Computed values

## O6Si2Ti (C222, #21)
r²SCAN results
hole mass (harmonic mean over directions): 2.101 m_e

## PbS2 (I4/mcm, #140), +1% biaxial strain in the (100) plane, other dimensions held
GGA-PBEsol results
energy relative to the unstrained cell: 1.571 meV/atom
mean in-plane stress, positive in tension: 1.192 GPa

## HfGeO4 (P-4m2)
MACE-MPA-0+D3(BJ) (machine-learned potential) results
remark: without LO-TO splitting
highest zone-center phonon: 723 cm-1

## CsRbSr2I6 (P4/mmm)
GGA-PBEsol results
density: 3.771 g/cm³
mean distance to the nearest neighbour: 3.428 Å
lattice constant a: 6.335 Å
lattice constant c: 12.67 Å
mean distance from the Sr site to its 6 nearest neighbours: 3.168 Å

## AlN, +3.38% shear strain between [1-100] and [0001]
GGA-PBEsol results
mean distance to the nearest neighbour: 1.886 Å
shortest distance from N to its first shell of neighbours: 1.885 Å
longest distance from N to its first shell of neighbours: 1.904 Å

## galena (PbS) (Fm-3m)
r²SCAN results
volume: 26.4 Å³/atom
expt.: volume 25.86 Å³/atom (120 K, diffraction)

## beta-NaFeO2-type MgN2Si, +1.2% biaxial strain in the (010) plane
PET-OMat-S (machine-learned potential) results
energy relative to the unstrained cell: 2.808 meV/atom
mean in-plane stress, positive in tension: 3.469 GPa

## RuCo2PdSi8 (Pmmm), at 4 GPa
GGA-PBEsol results
computed band gap: 0.00 eV

## CrFeNiPt (Pmm2, #25), -0.75% biaxial strain in the (100) plane
GGA-PBEsol results
volume: 12.0 Å³/atom

## HgTe6Zn5 (Cm, #8), -3% biaxial strain in the (100) plane, other dimensions held
GGA-PBEsol results
electron effective mass: 0.08 m_e

## NaO2V (R-3m, #166)
PBE+U results
remark: not the ground state
magnetic moment: 0.50 μB/atom

## tetragonal MoNiO6Sr2, +2% uniaxial strain along [100]
r2SCAN+rVV10 results
largest spin moment on one atom: 1.674 μB
expt.: unstrained MoNiO6Sr2 (I4/m): ordered moment 1.88 μB (for Ni, 20 K, neutron powder diffraction)